TiNbCP [P4/mmm] / MACE-MPA-0 (machine-learned potential) / average volume per atom 13 Å3/atom
zinc-blende indium phosphide / MACE-MPA-0+D3(BJ) (machine-learned potential) / average volume per atom 26 Å3/atom; vs experiment: volume = 25.03 Å³/atom (diffraction)
WZ aluminum arsenide / DFT-PBE / average volume per atom 24 Å3/atom; vs experiment: AlAs (F-43m): volume = 22.67 Å³/atom (diffraction)
α-magnesium hydride / DFT-r2SCAN / average volume per atom 10 Å3/atom; vs experiment: volume = 10.27 Å³/atom (diffraction)